First-principles data

We ran r2SCAN meta-GGA on Ca1 Ni2 Si1 [Pmmn] (lattice fixed to that of BaNi2Si) (remark: without LO-TO splitting) and found that its highest zone-center phonon is 367 cm⁻¹.
We ran PBEsol+SOC on Al1 Cd1 Pt2 [P4/mmm] (lattice fixed to that of Pt2CdZn) and found that its density of states within about 0.2 eV of the Fermi level is 0.312 states/eV per atom and its mean Fermi velocity is 6.823 10⁵ m/s.
We ran r2SCAN meta-GGA on La1 Mg1 Pd2 Zn1 [I-4m2] and found that its formation energy is -0.68 eV per atom.
When ordered Hg0.5Cd0.5S [Cm] is calculated with r2SCAN meta-GGA, the formation energy is -0.52 eV per atom.
When Ga2NP [R3m] (-1% uniaxial strain along [1-100]) is calculated with GGA-PBEsol (remark: doubtful), the phonon-limited resistivity at 300 K is 48.7 μΩ cm.
When Au1 Br1 Cs2 [Cmcm] is calculated with PET-MAD-S 1.6 (machine-learned potential), the bulk modulus is 11 GPa.
When β-TaNO [P21/c] (+2% biaxial strain in the (001) plane) is calculated with r2SCAN meta-GGA, the volume is 10.9 Å³ per atom. When unstrained TaNO (P21/c) is measured, the volume is 10.76 Å³/atom (diffraction).
When Co2 Ga2 La1 [I4/mmm] is calculated with GGA-PBEsol, the formation energy is -0.41 eV per atom.